DFT results

At the PBE+U level, ZrGeO4 (P-421m) shows a direction-averaged hole mass m_h (harmonic mean) of 1.960 mₑ.
At the PBE level, ordered Cd₀.₅Zn₀.₅SiO₃ (R3) (remark: doubtful) shows a direction-averaged hole mass m_h (harmonic mean) of 2.320 mₑ.
At the PBEsol+U level, TiSiO4 (Cmmm) shows a direction-averaged hole mass m_h (harmonic mean) of 1.685 mₑ.
According to PBE, Zn₅MgO₆ (P3m1) ((101̄0) biaxial strain, ε = +1.6%) (remark: doubtful: the differences between the cells may be largely numerical noise or rounding) has a direction-averaged hole mass m_h (harmonic mean) of 0.576 mₑ.
At the MS2 level, Ti₂La₂O₇ pyrochlore shows a direction-averaged hole mass m_h (harmonic mean) of 0.677 mₑ.
At the rev-vdW-DF2 level, MoS₂ (R3m) (constrained to the MoSe₂ lattice) shows a direction-averaged hole mass m_h (harmonic mean) of 0.783 mₑ. Experiment gives unstrained MoS2 (2H, P63/mmc) a hole mass of 0.8 m_e (in the basal plane, 20 K, ARPES).
At the r2SCAN level, Ti₂LaLiO₆ (I4̄2m) (at a pressure of 3 GPa) (remark: doubtful) shows a direction-averaged hole mass m_h (harmonic mean) of 2.341 mₑ.
According to PBE, B-Ta₂O₅ has a direction-averaged hole mass m_h (harmonic mean) of 3.817 mₑ.
According to PBEsol, ScPO₄ (I4̄) (remark: doubtful) has a direction-averaged hole mass m_h (harmonic mean) of 2.008 mₑ.
At the PBE level, B₂NP (P3m1) shows a direction-averaged hole mass m_h (harmonic mean) of 0.327 mₑ, a VRH shear modulus G of 185.0 GPa, a VRH Young's modulus of 430.8 GPa, an elastic modulus C11 of 443.6 GPa and an elastic modulus C12 of 94.83 GPa.
According to r2SCAN, ordered In₀.₂₅Ga₀.₅Al₀.₂₅Te (P3m1) has a direction-averaged hole mass m_h (harmonic mean) of 0.252 mₑ.
According to r2SCAN, Mg4Te3S (Cm) has a direction-averaged hole mass m_h (harmonic mean) of 0.560 mₑ.
At the optB86b-vdW level, Ti₂PbSr₃O₉ (P3̄m1) shows a direction-averaged hole mass m_h (harmonic mean) of 1.117 mₑ.
At the r2SCAN level, Ga3Al2As5 (R3m) shows a direction-averaged hole mass m_h (harmonic mean) of 0.181 mₑ.
According to PBE+D3(BJ), ordered In₀.₂₅Ga₀.₇₅Se (P3m1) ((0001) biaxial strain, ε = -1%) has a direction-averaged hole mass m_h (harmonic mean) of 0.214 mₑ, a total energy per atom referenced to zero strain of 1.760 meV/atom and an average in-plane stress (σ_xx + σ_yy)/2 (tensile > 0) of -1.044 GPa.
According to r2SCAN, CuNaH₂O₂ (C2) has a direction-averaged hole mass m_h (harmonic mean) of 2.466 mₑ.
At the PBE level, Sn3GeSi2N8 (Pm) (-1% biaxial strain in the (001) plane) (remark: doubtful) shows a direction-averaged hole mass m_h (harmonic mean) of 1.862 mₑ.
According to r2SCAN, SbTiNbO₆ (P1̄) ((001) biaxial strain, ε = -1%) has a direction-averaged hole mass m_h (harmonic mean) of 1.140 mₑ, a total energy per atom referenced to zero strain of 2.031 meV/atom and an average in-plane stress (σ_xx + σ_yy)/2 (tensile > 0) of -2.427 GPa.
According to LDA, Sb₂SiO₅ (Cmc2₁) has a direction-averaged hole mass m_h (harmonic mean) of 1.123 mₑ.
At the mBJ level, InAgCs₂Cl₆ double perovskite (uniaxial [111] strain of +1%) (remark: doubtful) shows a direction-averaged hole mass m_h (harmonic mean) of 0.955 mₑ.
According to revTPSS, MgPb3O4 (P4mm) has a direction-averaged hole mass m_h (harmonic mean) of 1.853 mₑ.
According to PBEsol, SnLi₈O₆ (R3̄) ((101̄0) biaxial strain, ε = -2%) (remark: doubtful) has a direction-averaged hole mass m_h (harmonic mean) of 1.570 mₑ.
At the r2SCAN level, Ti₂HfSr₃O₉ (P4/mmm) (uniaxial [001] strain of -1.2%) (remark: doubtful) shows a direction-averaged hole mass m_h (harmonic mean) of 1.244 mₑ.
At the PBEsol level, ordered Sc₀.₅Ga₀.₅N (Pmc2₁) shows a direction-averaged hole mass m_h (harmonic mean) of 3.760 mₑ.